## NaB3O5 (P21/c)
LDA results
unit-cell parameter a: 8.685 angstrom
unit-cell edge length b: 11.028 angstrom
lattice parameter c: 11.964 angstrom
unit cell parameter beta: 90.12 deg

## Sr2SnS3F2 (Pnma)
PBE0 results
unit-cell parameter a: 5.965 angstrom
unit-cell edge length b: 18.947 angstrom
lattice parameter c: 5.985 angstrom
observed: a = 5.936, b = 18.842, c = 5.949 Å (diffraction, on the paper's own axes)